Calculations on neutral Ta_Hf in a sheet of TaHf2Se6 (periodic cell with 36 atoms) with r2SCAN yield a height between the outermost atoms of 3.247 Å, a mean outward shift of the defect site's first shell of neighbours of -0.026 Å and a largest shift of a host atom of 0.166 Å.

With PBEsol, we obtain for CsBrF6 (R-3) (remark: doubtful) a mean electron mass of 3.13 m_e.

With r2SCAN, we obtain for Au4Mg4Sr3 (Immm) a density of states within about 0.4 eV of the Fermi level of 0.461 states/eV per atom.

Calculations on the CuYSTe(100) surface (P21/c) (12.4 Å thick film) with PBEsol yield an electron affinity of 3.59 eV.

Calculations on open-framework Si (Si24) (Cmcm) with HSE06 yield a volume of 21.6 Å³/atom. In the lab, Si (Fd-3m) shows a volume of 20.02 Å³/atom (diffraction).

Calculations on neutral V_Pt (site 2 of 5) in Ag5Pt7 (Pmm2) (supercell size: 36 atoms, chemical potential limit: Pt-rich) with PBEsol yield a defect formation energy of 1.06 eV.

Calculations on Ac2S2Te (P-3m1) with r2SCAN+D4 yield a theoretical band gap of 2.65 eV.

With r2SCAN+rVV10, we obtain for Co substituting for Zn (next to 10 Zn) in MgNiZn11 (P-1) (1 in 22) a density of states within about 0.4 eV of the Fermi level of 0.290 states/eV per atom.

Calculations on neutral As_i in In2NAs (P1) (24-atom cell, μi = μi(pure element)) with PBEsol (remark: doubtful) yield a defect formation energy of 1.91 eV.

Calculations on Cl_S (site 2 of 2) in Zn3Cd3S2Se4 (Cm) (substituted fraction x = 1/6) with HSE06 yield a theoretical widest gap near the Fermi level of 1.816 eV and a theoretical gap between filled and empty levels of 0.000 eV.

With r2SCAN+D4, we obtain for neutral V_Ga (next to 3 P and 1 S) in Ga3In2P3S3 (Pm) (periodic cell with 33 atoms) (remark: doubtful) a theoretical widest gap near the Fermi level of 0.786 eV.

With r2SCAN+D3(BJ)-ATM, we obtain for the Al3GaN3As(11-20) surface (P3m1) (6.5 Å thick film) a surface energy of 0.88 J/m2.

With r2SCAN, we obtain for In substituting for Ge in a sheet of GeGaSbSe (1 in 9) (remark: doubtful) a work function of 5.03 eV.

With PBEsol, we obtain for ZnCd2In3P3Se3 (Cm) (remark: doubtful) a static permittivity of 14.0.

Calculations on the PbAgSeF(101) surface (P4/nmm) (11.2 Å thick film) with HSE06 yield a theoretical smallest direct gap of 1.818 eV.

With PET-MAD-S 1.6 (machine-learned potential), we obtain for SnPtRhSc (I-4m2) a bulk modulus of 145 GPa.

Calculations on the Zn3CdSe2Te2(11-20) surface (P3m1) (10.5 Å thick film) with LDA (remark: doubtful: it includes the strain energy of another functional's geometry) yield a surface energy of 0.27 J/m2.

With PBEsol, we obtain for the Na3Sr2CaSb2Bi(010) surface (Amm2) (13.9 Å thick film) a theoretical band gap of 0.37 eV.

Calculations on Fe4CoPt3 (I4/mmm) with HSE06 yield a theoretical band gap of 0.00 eV.

Calculations on the AgZr4(101) surface (I4/mmm) (9.4 Å thick film) with r2SCAN yield a work function of 3.37 eV.

With r2SCAN, we obtain for the TaZr2SiC4(11-20) surface (P3m1) (6.8 Å thick film) a mean distance to the nearest neighbour of 1.995 Å, a distance between the film's outermost nuclei of 5.529 Å and a shortest distance between two atoms of 1.811 Å.

With PET-MAD-S 1.6+D3(BJ) (machine-learned potential), we obtain for BiSbS3 (C2/m) a volume of 25.2 Å³/atom.

With BEEF-vdW, we obtain for SnZn8Sr4GeSi6 (I-42m) a density of states within about 0.4 eV of the Fermi level of 0.186 states/eV per atom.

With LDA, we obtain for the NiRb2Cl5(100) surface (I4mm) (10.5 Å thick film) (remark: doubtful: it includes the strain energy of another functional's geometry) a surface energy of 0.21 J/m2.